Crystal & Space group & Functional & Remark & Volume [Å³ per atom] & measured \\
\hline
Na$_{2}$Zn$_{3}$Se$_{4}$O$_{12}$ & C2/c, #15 & DFT (PBE) & - & 15 & volume = 14.16 Å³/atom (293 K, diffraction) \\
spinel cadmium chromium sulfide & Fd$\bar{3}$m, #227 & HSE06 hybrid DFT & - & 19 & volume = 19.05 Å³/atom (diffraction) \\
hexagonal Laves phase zirconium dialuminide & - & r2SCAN meta-GGA & - & 18 & - \\
Ni3Ti-type Pd$_{3}$Ti & - & revTPSS & - & 15 & Pd3Ti (Pm-3m): volume = 13.94 Å³/atom (diffraction) \\
Mn5Si3-type Zr$_{5}$Si$_{3}$ & - & DFT (PBE) & - & 19 & volume = 18.71 Å³/atom (diffraction) \\
P-phase sodium niobium oxide & Pbcm, #57 & r2SCANh & - & 12 & volume = 11.88 Å³/atom (diffraction) \\
rocksalt strontium sulphide & Fm$\bar{3}$m, #225 & AM05 & - & 27 & volume = 27.14 Å³/atom (diffraction) \\
KAl3(SO4)2(OH)6 & R-3m & B3LYP & - & 10 & volume = 9.32 Å³/atom (diffraction) \\
cesium tin triiodide & Pnma, #62 & B3LYP & it relaxed far from the starting structure & 51 & volume = 43.59 Å³/atom (300 K, diffraction) \\
AgHf & P4/nmm, #129 & r2SCAN-L & - & 20 & - \\
Eu2ZnGe2OS6 & P-421m & r2SCAN meta-GGA & - & 22 & - \\
vulcanite copper(II) telluride & Pmmn, #59 & rVV10 & - & 24 & volume = 21.37 Å³/atom (diffraction) \\
AuLa & Pnma, #62 & PET-OMATPES (a learned potential that was trained on r2SCAN), at its own relaxed structure and not DFT's & - & 28 & - \\
CsYZnSe3 & Cmcm & BEEF-vdW & - & 32 & volume = 29.82 Å³/atom (153 K, diffraction) \\
PtMo & Pmma, #51 & PET-OMat (a learned potential that was trained on PBE), at its own relaxed structure and not DFT's & - & 15 & - \\
rocksalt silver(I) chloride & - & vdW-DF3-opt2 & - & 21 & volume = 21.33 Å³/atom (diffraction) \\
europium(II) oxide & Fm$\bar{3}$m, #225 & LAK & - & 17 & volume = 17.01 Å³/atom (diffraction) \\
dwornikite (NiSO$_{4}$·H$_{2}$O) & - & r2SCAN+D4 & - & 9 & volume = 9.50 Å³/atom (193 K, diffraction) \\
B2 RhGd & - & r2SCAN+rVV10 & - & 20 & volume = 20.27 Å³/atom (diffraction) \\
Fe2P-type dinickel phosphide & - & revPBE+D3 & - & 11 & volume = 11.17 Å³/atom (diffraction) \\
rock-salt CaO & Fm-3m & rev-vdW-DF2 & - & 14 & volume = 13.97 Å³/atom (293 K, diffraction) \\
cesium triborate & P2$_{1}$2$_{1}$2$_{1}$, #19 & vdW-DF-cx & - & 13 & volume = 13.35 Å³/atom (diffraction) \\
In$_{2}$Eu$_{3}$P$_{4}$ & Pnnm, #58 & revPBE+D3 & - & 24 & volume = 25.59 Å³/atom (90 K, diffraction) \\
thorium monosulfide & Fm$\bar{3}$m, #225 & RPBE & - & 24 & volume = 22.80 Å³/atom (diffraction) \\